Simulation summary

* ZrTaAlC (#187), hafnium-for-zirconium substitution, 12.5% Hf-doped: GGA-PBEsol unit-cell edge length a 3.156 Å, c 14.21 Å, average nearest-neighbor distance at the 3-coordinate dopant site 2.234 Å, change in cell volume per atom -0.310 %
* Ta3NbS8, two-dimensional (2D) nanosheet: r²SCAN (remark: doubtful: the cell and its end members may not have kept one structure) mixing energy relative to isostructural TaS2 and NbS2 sheets -5.231 meV/atom
* Ir3Ni2 (C2/m), (100) surface, 11.3 Å film: LDA WF 5.48 eV
* Na3LiGe8N12 (Cm): GGA-PBEsol (remark: doubtful) hole effective mass (harmonic mean over directions) 2.635 mₑ
* Ge3Si6C (Cm), (010) surface, 3.8 Å film: GGA-PBEsol ionization energy 5.12 eV
* hcp Al (P63/mmc), neutral N interstitial, under -2.4% of biaxial strain in the (0001) plane, 36-atom cell: GGA-PBE maximum displacement of a host atom from its unrelaxed position 0.180 Å
* Al2BP3 (#119), neutral boron vacancy defect, 30-atom host supercell, chemical potentials taken from the elemental phases: GGA-PBE (remark: doubtful: it includes the strain energy of another functional's geometry) formation energy 2.37 eV
* GaAl3O6 (R3), Ce substituting for Al (site 3 of 3), 1 in 12: GGA-PBEsol calculated width of the largest electronic gap close to E_F 3.913 eV, calculated E_LUMO − E_HOMO 0.000 eV; vs lab value: GaAl3O6 (alloy, R-3c): band gap 7.88 eV (film, XPS energy-loss onset)